Calculated properties

| formula | space group | case | method | remark | result | experimental value |
|---|---|---|---|---|---|---|
| BiSbSe2Te | - | sheet, +1% biaxial strain in its plane | DFT (PBE) | - | strain-induced change in total energy 1.271 meV atom⁻¹; mean in-plane stress (σxx + σyy)/2 (negative in compression) 0.748 N/m | - |
| Ge3Si2C | Imm2, No. 44 | - | PBE+D3(BJ) | - | near-Fermi-level density of states (DOS, window half-width ≈ 0.2 eV) 0.086 states/eV per atom | - |
| C40 VSi2 | - | - | DFT (PBE) | - | near-Fermi-level density of states (DOS, window half-width ≈ 0.2 eV) 0.576 states/eV per atom | - |
| defect chalcopyrite HgIn2Se4 | - | biaxial ε∥ = +1.5%, (001) plane | DFT (PBE) | - | lowest optical-branch frequency at the BZ center (negative for an imaginary mode) 42.47 1/cm | - |
| SnS | - | 2D form, +3.2% uniaxial strain along the shortest lattice vector | hybrid DFT (HSE06) | doubtful: the k-points may have missed a band edge, or a crossing of bands | conduction band minimum below the vacuum level 3.11 eV | - |
| K3Sb | P6_3/mmc, No. 194 | - | DFT (r2SCAN) | - | cell volume per atom 43.0 Å3/atom | volume 42.02 Å³/atom (diffraction) |
| ReSeO6 | P6/mmm | at 4.5 GPa | DFT (PBE) | doubtful | near-Fermi-level density of states (DOS, window half-width ≈ 0.4 eV) 0.199 states/eV per atom | - |
| rock-salt BN | - | - | DFT (LDA) | - | ΔHf 0.14 eV atom⁻¹ | BN (P63/mmc): formation enthalpy -250 kJ/mol (298 K, NIST-JANAF thermochemical tables) |
| ordered Sb2S1.5Te1.5 | C2/m, No. 12 | biaxial ε∥ = -1%, (001) plane | MACE-MPA-0+D3(BJ) (machine-learned potential) | - | cell volume per atom 28.3 Å3/atom | - |
| Sn2GeSe6 | C2/m, No. 12 | biaxial ε∥ = +2.4%, (001) plane | PBE+D3(BJ) | - | cell volume per atom 25.3 Å3/atom | - |
| Hf2GeSiO8 | C2/m, No. 12 | - | SevenNet-l3i5 (machine-learned potential) | - | lowest optical-branch frequency at the BZ center (negative for an imaginary mode) 80.77 1/cm | - |
| NbMo | Cmmm, No. 65 | - | DFT (LDA) | - | a 3.173 angstrom; lattice parameter b 4.527 angstrom; unit-cell edge length c 4.446 angstrom; mass density 9.822 g/cm³; mean distance to the closest neighbouring atom 2.731 angstrom | - |
| rock-salt TiC | Fm-3m, No. 225 | P = 5 GPa | DFT (PBEsol) | - | cell volume per atom 9.7 Å3/atom | TiC (Fm-3m) at ambient pressure: volume 10.13 Å³/atom (diffraction) |
| ordered Hf0.5Zr0.5C | R-3m, No. 166 | under +1.8% shear between [0001] and [1-100] | DFT (PBEsol) | - | calculated energy gap 0.00 eV | - |
| Cd5HgS3Te3 | P3m1, No. 156 | - | PET-MAD-S 1.6 (machine-learned potential) | - | lowest optical-branch frequency at the BZ center (negative for an imaginary mode) 13.39 1/cm | - |
| Cs2PdCl6 | Fm-3m, No. 225 | - | DFT (PBEsol) | doubtful | reciprocal of the direction-averaged inverse hole effective mass 1.923 m_0 | - |
| tetragonal HfO2 | - | - | PET-OMAD-S (machine-learned potential) | without LO-TO splitting | ω_max(Γ) 654 1/cm | HfO2 (P21/c): highest zone-centre phonon 773 cm⁻¹ (Raman scattering) |
| YScFe4 | F-43m | - | DFT (PBE) | - | calculated energy gap 0.00 eV | - |
| ordered LiBr0.5Cl0.5 | Imma, No. 74 | - | DFT (r2SCAN) | - | ΔHf -1.95 eV atom⁻¹ | - |
| Ni3Ag3Sn2 | Pmm2, No. 25 | -1.6% strain applied along the [001] axis | DFT (LDA) | - | near-Fermi-level density of states (DOS, window half-width ≈ 0.2 eV) 0.634 states/eV per atom | - |
| FeCoPtNi | Pmmm, No. 47 | under +1.5% shear between [010] and [100] | SevenNet-l3i5 (machine-learned potential) | - | strain-induced change in total energy 1.001 meV atom⁻¹; shear stress 1.745 GPa | - |
| CdZnHg2Te4 | P-42m, No. 111 | +2% strain applied along the [001] axis | CHGNet 0.3.0 (machine-learned potential) | - | cell volume per atom 34.9 Å3/atom | - |
| B2 CoFe | Pm-3m | -3.6% biaxial strain in the (001) plane | MEAM (force field) | - | cell volume per atom 11.6 Å3/atom | unstrained CoFe (Pm-3m): volume 11.66 Å³/atom (diffraction) |
| W2Ti | I4/mmm, No. 139 | - | DFT (PBEsol) | - | bulk resistivity × MFP, basal plane 5.412 10⁻¹⁶ Ω m²; ρ0λ along c 11.89 10⁻¹⁶ Ω m² | - |